Calculated properties

(100)-oriented ordered InP0.6Sb0.4 surface (space group Imm2), 8.6 Å thick layer
functional: r2SCAN+D3(BJ)
electron affinity: 3.79 eV

ordered Mg0.5Zn0.5Se (space group P3m1)
functional: PBEsol
lattice constant a: 4.086 Å
lattice constant c: 6.711 Å
density: 4.238 g/cm³
mean distance to the nearest neighbour: 2.475 Å
shortest distance between two atoms: 2.444 Å

GeSi5N8 (space group Pm), C substituting for N (site 3 of 8), 1 in 16
functional: PBE
net spin moment of the cell: 1 μB
largest spin moment on one atom: 0.390 μB

Hf2CoCuGe2 (space group R3m), (11-20) surface, 8.2 Å film
functional: PBEsol
surface energy: 2.27 J/m2

Ba2CaMoO6 (space group I4/m), F-on-O substitution (6-fold site), 16.7% F doping
functional: BLYP
net spin moment of the cell: 1 μB
largest spin moment on one atom: 0.433 μB

KLiTa2O6 (space group R3), neutral O vacancy (3-fold site), 30-atom cell, from the pure elements
functional: PBEsol
formation energy: 6.03 eV

Hf3Ge2 (space group P4/mbm)
functional: PBE
density of states within about 0.2 eV of the Fermi level: 0.695 states/eV per atom

HfSTe (space group P3m1), 2D slab, 3 ML
functional: LDA
calculated band gap: 0.00 eV

CdCuF4 (space group I4/mcm), Ag substituting for Cu, 1 in 4
functional: PBE
lattice constant a: 5.481 Å
lattice constant c: 10.56 Å
mean distance from the doped site to its 4 nearest neighbours: 2.091 Å
change in volume per atom: 2.576 %

(11-20)-oriented KO3Cl phase II surface (space group R3m), 11.4 Å thick layer
functional: PBEsol
calculated smallest direct gap: 5.254 eV
lab value: bulk KO3Cl (P21/m): band gap 8.0 eV (reflection and photoemission yield spectra)

ZrSnGe2O8 (space group C222)
functional: MACE-MPA-0 (machine-learned potential)
volume: 12.8 Å³/atom

CaSn3Se4 (space group Pm-3m)
functional: PBEsol
volume: 26.2 Å³/atom

(001)-oriented yttrium orthoniobate surface (space group P2/c), 10.5 Å thick layer
functional: PW91
remark: doubtful: it includes the strain energy of another functional's geometry
surface energy: 0.84 J/m2

Cu3Se2 (space group Cm), Zn-on-Cu substitution (7-fold site), substituted fraction x = 1/18
functional: optB88-vdW
density of states within about 0.4 eV of the Fermi level: 0.531 states/eV per atom

PtBi2 (space group P31m), neutral Bi vacancy (site 1 of 3), 27-atom cell
functional: r2SCAN
density of states within about 0.4 eV of the Fermi level: 0.401 states/eV per atom

ZrTiPt2Si2 (space group Pmn21)
functional: r2SCAN
lattice constant a: 3.856 Å
lattice constant b: 6.505 Å
lattice constant c: 7.460 Å
density: 10.39 g/cm³
mean distance to the nearest neighbour: 2.521 Å
shortest distance between two atoms: 2.423 Å

(11-20)-oriented rhombohedral germanium monotelluride surface, 6.2 Å thick layer
functional: PBEsol
ionization energy: 4.77 eV

open-framework elemental silicon (Si24), neutral vacancy (site 3 of 3), 60-atom supercell, referenced to the pure elements
functional: r2SCAN
remark: doubtful: it includes the strain energy of another functional's geometry
formation energy: 3.64 eV

BiTaS2Se2 (space group Cm), 2D slab, layer count 1
functional: PBE+D3(BJ)
formation energy: -0.42 eV/atom

potassium aluminium molybdate (space group P-3m1), neutral Mo vacancy defect, supercell of 36 atoms
functional: PBE
mean outward shift of the defect site's first shell of neighbours: -0.503 Å
largest shift of a host atom: 1.810 Å

cobalt monoboride (space group Pnma)
functional: PBEsol
formation energy: -0.49 eV/atom

NbWC2 (space group P4/mmm)
functional: PET-MAD-S 1.6 (machine-learned potential)
volume: 10.8 Å³/atom

CdZn4S4Te (space group Cm), neutral antisite Te on the S sublattice (site 4 of 4), 30-atom supercell, referenced to the pure elements
functional: PET-OMat-S (machine-learned potential)
formation energy: 0.65 eV

(110)-oriented chalcopyrite copper indium disulfide surface, 3.9 Å thick layer
functional: PBEsol
ionization energy: 5.32 eV
lab value: CuInS2 (I-42d): ionisation energy 5.05 eV